Computed values

Sc3Ni6Sn5 in Immm; r²SCAN; formation energy: -0.45 eV per atom
BiCTa₂ in P6₃/mmc; r²SCAN; formation energy: -0.14 eV per atom
GeHgS₄Zn in I4̄; r²SCAN; formation energy: -0.49 eV per atom
Mo2Si in I4/mcm; r²SCAN; formation energy: -0.32 eV per atom
CuC₆N₅H₄ in P1̄; r2SCAN+rVV10; formation energy: 0.12 eV per atom
InS in Pnnm; r²SCAN; formation energy: -0.71 eV per atom [experimental value: formation enthalpy = -33 kcal/mol (298 K)]
Ba5Y8Zn4O21 in I4/m; r²SCAN; formation energy: -3.15 eV per atom
Mg₁₆O₃₂SiTi₇ in C2; r2SCANh; formation energy: -3.16 eV per atom
MAX-phase AlNTi₂; OFR2; formation energy: -1.29 eV per atom
Ta₅W₄ in I4/mmm; r²SCAN; formation energy: -0.09 eV per atom
lanthanum tantalate in Cmc2₁; HSE; formation energy: -3.35 eV per atom
C₈MnN₃₂Si₁₅ in P1; r²SCAN; formation energy: -0.71 eV per atom
PdPt₂Ta in Pmmn; DFT-LDA; formation energy: -0.73 eV per atom
In11RhMo12O48 in Cmmm; r2SCAN+U; formation energy: -1.93 eV per atom
Cu₆GeZn in P6̄m2; r2SCAN+rVV10; formation energy: -0.04 eV per atom
In₁₅MoS₁₆Te₈ in Cm; HSEsol; formation energy: -0.52 eV per atom
CoGa₅Hf in P4/mmm; r²SCAN; formation energy: -0.34 eV per atom
AlAuTi in P6₃/mmc; r²SCAN; formation energy: -0.55 eV per atom
calcium pyroniobate in Fd3̄m; HSE; formation energy: -2.99 eV per atom [experimental value: Ca2Nb2O7 (P21): formation enthalpy = -3346 kJ/mol (298.15 K)]
Ti35Nb in P-6m2; r²SCAN; formation energy: 0.03 eV per atom
CdF₆U in Fm3̄m; r2SCAN+rVV10; formation energy: -3.35 eV per atom
Cs₂Ge₃O₉Sn in P6₃/m; HSE; formation energy: -1.80 eV per atom
Co₁₀Ga₃La in Fmm2; r²SCAN; formation energy: -0.13 eV per atom
NbSnTi₂ in Fm3̄m; r²SCAN; formation energy: -0.29 eV per atom